First-principles data

trigonal RbAg2SbS4 (P3221) by HSEsol -> calculated direct gap Eg^dir 1.84 eV
magnesite (magnesium carbonate) (R-3c) by vdW-DF2 -> calculated direct gap Eg^dir 5.56 eV
kyawthuite (bismuth antimonate) by HSE06, corrected for spin-orbit coupling -> calculated direct gap Eg^dir 4.17 eV
monoclinic Pb2Nb2O3(SeO3)4 (C2/c) by HSE06+D3 -> calculated direct gap Eg^dir 3.93 eV
jeppeite (potassium hexatitanate), using the r²SCAN-relaxed structure by TASK -> calculated direct gap Eg^dir 3.74 eV; vs expt.: band gap = 3.5 eV (powder)
stannite-type CZGSe by PBE0 -> calculated direct gap Eg^dir 1.51 eV; vs expt.: Cu2ZnGeSe4 (I-4): band gap = 1.38 eV (powder, diffuse reflectance)
monoclinic K3Ta2AsSe11 (Cc), r2SCAN+rVV10 optimized structure by G₀W₀@HSE06 -> calculated direct gap Eg^dir 2.62 eV
Rb3Nb2AsSe11 (Cc) by HSE06+D3 -> calculated direct gap Eg^dir 2.02 eV
monoclinic MnPS3 (manganese phosphorus trisulfide) (C2/m), r2SCAN+rVV10 optimized structure by HISS -> calculated direct gap Eg^dir 3.59 eV; vs expt.: band gap = 3.0 eV
orthorhombic CsCu2I3 (Cmcm) by HSEsol -> calculated direct gap Eg^dir 3.18 eV
spinel CdSc2S4 by r2SCANh -> calculated direct gap Eg^dir 1.97 eV; vs expt.: band gap = 2.3 eV (spinel)
orthorhombic ZrSnS3 (Pnma) by r2SCANh -> calculated direct gap Eg^dir 1.76 eV; vs expt.: band gap = 1.21 eV (powder, optical measurement)